Simulation summary

Within PET-OMat (a learned potential that was trained on PBE), at its own relaxed structure and not DFT's, B20 PtAl in P2_13, cubic is found to have a volume of 14.8 Å³ per atom.
Within r2SCAN+D3, inverse perovskite LiBaF3 is found to have a calculated band gap of 7.42 eV. When LiBaF3 (Pm-3m) is measured, the band gap is 9.8 eV.
CsCuS6 in P-1, triclinic was studied in r2SCAN, where its energy of formation equals -0.41 eV per atom.
Within r2SCAN+D3, θ-CuAl2 in I4/mcm, tetragonal is found to have a volume of 14.1 Å³ per atom. In experiments on CuAl2 (I4/mcm), the volume is 14.96 Å³/atom (diffraction).